Formula, Symmetry, System, Theory, Volume per atom [Å³ per atom], experiment
KAgC₂N₂, R-3m, "ε_[1-100] = -1%, uniaxial", DFT (r2SCAN), 23.0, unstrained KAgC2N2 (P-31c): volume 23.02 Å³/atom (diffraction)
TiFePd₂, I4/mmm, -, EAM (force field), 14.8, -
PdAuAgSn₂, P3m1, -, SCAN+rVV10, 20.1, -
Ba5Bi2OSe, P4/mmm, -, DFT (PBEsol), 37.1, -
Bi₅As₄Te, Immm, -, SevenNet-l3i5 (machine-learned potential), 28.8, -
anti-rutile Ti₂N, -, -, AM05, 12.0, volume 12.37 Å³/atom (diffraction)
In₂Al₅P₆As, R3m, -, hybrid DFT (HSE06), 22.2, -
Na₂ScBiSe₂S₂, P2/m, "biaxial ε_∥ = +1%, (001) plane", DFT (r2SCAN), 23.8, -
Ti₆Al₂O, P-3m1, -, LAK, 15.4, -
Ag₂HfSe₃, C2/m, -, DFT (PBEsol), 22.6, -
Heusler ZrPd₂In, -, -, DFT (PBEsol), 17.4, -
CoV, Pm-3m, "ε_[110] = +0.5%, uniaxial", MEAM (force field), 11.4, -